Calculated properties

## skutterudite RhSb3
DFT-PBE results
volumetric mass density: 7.566 g/cm³
⟨dNN⟩: 2.642 Å
a-axis lattice constant: 9.368 Å
mean distance d_avg of the 6 nearest atoms from the Rh site: 2.642 Å
experiment: density 7.96 g/cm³ (X-ray), a = 9.229 Å (skutterudite, 300 K, powder XRD Rietveld)

## SnO2 in C2/c
DFT-PBEsol results
volumetric mass density: 5.186 g/cm³
⟨dNN⟩: 1.972 Å
a-axis lattice constant: 9.769 Å
b: 5.526 Å
unit cell dimension c: 7.298 Å
conventional-cell β: 101.5 deg
experiment: SnO2 (rutile, P42/mnm): density 6.85 g/cm³